Calculated properties

| crystal | space group | system | theory | calculated energy gap [eV] | experiment |
|---|---|---|---|---|---|
| TiSiC$_{2}$ | R3m | - | DFT-PBE | 1.28 | - |
| Sn$_{2}$GeSeTe$_{2}$ | P3m1 | - | PBE0@PBE | 1.05 | - |
| Ba$_{3}$In$_{2}$O$_{6}$ | I4/mmm | -1.6% isotropic strain within the (100) plane | DFT (LDA) | 0.97 | unstrained Ba3In2O6 (tetragonal, I4/mmm): band gap 2.8 eV (powder) |
| YGa$_{2}$Al$_{3}$N$_{6}$ | P3m1 | +3% isotropic strain within the (11$\bar{2}$0) plane | DFT-PBEsol | 1.74 | - |
| Ag$_{3}$Cu$_{3}$Bi$_{2}$ | Pmm2 | -3% isotropic strain within the (001) plane | DFT-PBE | 0.00 | - |
| Mg$_{2}$ZnO$_{3}$ | C2/m | - | PBE0@PBE | 5.35 | - |
| Pb$_{2}$ScNbO$_{6}$ | P4/mmm | cell parameters taken from Ba$_{2}$ScNbO$_{6}$ | r2SCAN+rVV10 | 1.86 | unstrained Pb2ScNbO6 (alloy, Pm-3m): band gap 3.2 eV (optical absorption edge) |
| ZrCoAs | P$\bar{4}$2m | - | HSEsol | 0.00 | - |
| CuZn$_{3}$O$_{4}$ | Amm2 | - | DFT-PBE | 0.00 | - |
| RbSr3AsSe2 | P4/mmm | -3% biaxial strain in the (001) plane, other dimensions held | r2SCAN+rVV10 | 0.00 | - |
| Cd$_{2}$ZnTe$_{3}$ | Cmc2$_{1}$ | +2% isotropic strain within the (010) plane | DFT (LDA) | 0.49 | - |
| MgAlSe2I | P2/m | - | DFT-PBE | 1.12 | - |
| GeSb$_{2}$Se$_{4}$ | - | atomically thin sheet | r2SCAN+rVV10 | 0.26 | - |
| AlBP$_{2}$ | P$\bar{6}$m2 | - | HSEsol | 0.60 | - |
| Ti$_{2}$HfCN$_{2}$ | P3m1 | uniaxial [0001] strain of +3% | rSCAN | 0.00 | - |
| fluorite-type ScH$_{2}$ | Fm$\bar{3}$m | +2% isotropic strain within the (001) plane | TPSS | 0.00 | - |
| Na$_{2}$HCl | R$\bar{3}$m | -0.8% isotropic strain within the (0001) plane | PBE0@PBE | 5.84 | - |
| orthorhombic LaTaO$_{4}$ | - | ε$_{biax}$ = -3.6% in the (001) plane, all other strains zero | DFT-PBE | 3.52 | - |
| Ga | R$\bar{3}$m | - | SCAN | 0.00 | Ga (Cmce): band gap 0 eV (a metal, no gap) |
| γ-CuI | F$\bar{4}$3m | - | GW (G₀W₀@PBE) | 1.69 | band gap 2.95 eV |
| CsPbF$_{3}$ | I4/mcm | - | HSE06@PBE | 4.18 | - |
| TaSi$_{5}$C$_{6}$ | P3m1 | - | optB86b-vdW | 0.00 | - |
| K$_{2}$TaNbO$_{6}$ | P4/mmm | at 4 GPa | DFT-PBEsol | 1.61 | KTa0.5Nb0.5O3 (alloy) at ambient pressure: band gap 3.6 eV |
| HfZr$_{2}$SiO$_{8}$ | C2/m | uniaxial [100] strain of -1% | HSE06@PBE | 4.47 | - |